{"formula": "C4 Hf3 N1 Sc2", "sg": "R3m, #160", "xc": "PW91", "remark": "doubtful: it includes the strain energy of another functional's geometry", "heat of formation [eV per atom]": -1.0}
{"formula": "Ge2 La1 Ni2", "sg": "I4/mmm, #139", "xc": "r2SCAN", "heat of formation [eV per atom]": -0.7}
{"formula": "Hg2Zn2S3Se", "sg": "P3m1", "xc": "RPBE", "heat of formation [eV per atom]": -0.5}
{"formula": "As1 Ga5 Sb4", "sg": "Imm2, #44", "xc": "PBEsol+D3", "heat of formation [eV per atom]": -0.2}
{"formula": "AuMg3", "sg": "P63/mmc", "xc": "PBE+D4", "remark": "doubtful: it includes the strain energy of another functional's geometry", "heat of formation [eV per atom]": -0.3}
{"formula": "Ba1 Si1", "sg": "Cmcm, #63", "xc": "revPBE", "heat of formation [eV per atom]": -0.5, "experiment": "formation enthalpy = -100.2 kJ/mol (powder, Knudsen effusion vapour pressures)"}
{"formula": "C2 Nb1 Ta1", "sg": "P3m1, #156", "xc": "MACE-MPA-0 (machine-learned potential)", "heat of formation [eV per atom]": -0.6}
{"formula": "Ga1 In1 P2", "sg": "C2/m, #12", "xc": "PBE", "heat of formation [eV per atom]": 0.0}
{"formula": "Fe2 Ge1 O5", "sg": "Cmc21, #36", "xc": "PBE+U", "heat of formation [eV per atom]": -1.7}
{"formula": "PdAgCu2", "sg": "P4/mmm", "xc": "revPBE", "remark": "doubtful: it includes the strain energy of another functional's geometry", "heat of formation [eV per atom]": 0.0}
{"formula": "Ge1 O6 Si2", "sg": "C222, #21", "xc": "PW91", "remark": "doubtful: it includes the strain energy of another functional's geometry", "heat of formation [eV per atom]": -2.4}
{"formula": "Ga2 N1 P1", "sg": "P-6m2, #187", "xc": "r2SCAN", "remark": "doubtful: it includes the strain energy of another functional's geometry", "heat of formation [eV per atom]": 0.4}
{"formula": "2H-SnS2", "sg": "P-3m1", "xc": "r2SCAN+D3(BJ)", "heat of formation [eV per atom]": -0.6, "experiment": "formation enthalpy = -153.6 kJ/mol (298 K)"}
{"formula": "Ta3VN4O4", "sg": "Cm", "xc": "PBEsol", "heat of formation [eV per atom]": -1.8}
{"formula": "Ca1 Ge2 Si2 Zr1", "sg": "Imm2, #44", "xc": "PET-OMAD-S (machine-learned potential)", "heat of formation [eV per atom]": -0.4}
{"formula": "C3 Si2 Sn1", "sg": "P63mc, #186", "xc": "r2SCAN", "heat of formation [eV per atom]": 0.2}